At the r2SCAN level, Ga(NH3)H3 (Pmn21) shows a cell volume per atom of 11.3 Å³/atom.
At the PBE level, BaPtGe (P213) shows a formation energy per atom of -0.91 eV/atom.
At the HSE06 level, CsPbCl3 (P213) shows a computed Eg (direct) of 4.09 eV.
According to r2SCAN+rVV10, Sr(OH)2 (Cmc21) has a density of 3.17 g/cm³ and a cohesive energy of the solid of 4.40 eV/atom.
At the r2SCAN level, AgF3 (C2221) (spin-restricted) shows a density of 4.88 g/cm³ and a cohesive energy of the solid of 2.51 eV/atom.
At the r2SCAN+U level, A-site-ordered perovskite CeCu3Cr4O12 shows a cell volume per atom of 9.7 Å³/atom.
At the r2SCAN+U level, CrO2 (I41/amd) shows a cell volume per atom of 10.4 Å³/atom. Measurements on CrO2 (P42/mnm) find a volume of 9.50 Å³/atom (diffraction).
According to r2SCAN, WReAl2 (Pmma) has a formation energy per atom of -0.27 eV/atom.
According to HSE06, AgBiSe2 (Fd-3m) has a computed Eg (direct) of 1.85 eV.
At the r2SCAN level, LaCoOsB2 (I-4m2) shows a shear modulus of 68 GPa and a Young's modulus of 175 GPa.
At the r2SCAN level, CuMg(CO3)2 (P-1) shows a formation energy per atom of -1.68 eV/atom.
According to HSE06, ZnFeS2 (P3m1) has a computed Eg (direct) of 3.00 eV.
At the r2SCAN level, Ni3AlH (Pm-3m) shows a formation energy per atom of -0.40 eV/atom.
At the r2SCAN level, Sr2NiFeO6 (P4/mmm) shows a net spin moment of 0.43 μ_B/atom. Measurements on SrFe0.5Ni0.5O3 (alloy, Pm-3m) find a saturation moment per atom of 0.36 μB (5 K, SQUID magnetometry).
At the r2SCAN level, Ti2CdB2 (P63/mmc) shows a cell volume per atom of 12.8 Å³/atom.
At the r2SCAN level, Y2Pt3Al (R-3m) shows a formation energy per atom of -1.25 eV/atom.
At the HSE06+D3 level, RbOH·H2O (P21) shows a formation energy per atom of -1.31 eV/atom. When RbOH(H2O) (phase not stated) is measured, the formation enthalpy is -1.2936 eV/atom (single crystal, 298 K).
At the r2SCAN level, NaSrCrH6 (F-43m) shows a cell volume per atom of 11.7 Å³/atom.
According to r2SCAN+U, FeWF6 (P-1) has a density of 5.29 g/cm³.
At the r2SCAN+rVV10 level, InTaS3I (P2) (spin-restricted) shows a cell volume per atom of 27.8 Å³/atom.
At the r2SCAN+rVV10 level, KYZrS4 (Pmma) shows a formation energy per atom of -2.00 eV/atom.
According to PBEsol, Li4SnS4 (P42/nmc) has a cell volume per atom of 20.3 Å³/atom.
At the r2SCAN+rVV10 level, LiVI3 (R3c) shows a maximum spin polarization of the current over all directions of 0.0 %, a largest altermagnetic band splitting of 0.00 eV, a mean altermagnetic spin-splitting energy ⟨ΔE⟩ of 0.000 eV and an E(lowest non-altermagnetic order) − E(lowest altermagnetic order) of -11.4 meV per magnetic atom.
According to r2SCAN, Os4Be2Si3 (Amm2) has a density of 13.52 g/cm³, a decomposition energy ΔEd (compound minus competing phases) of 45 meV/atom, a cohesive energy of the solid of 6.39 eV/atom and a DOS at EF of 0.35 per eV per atom.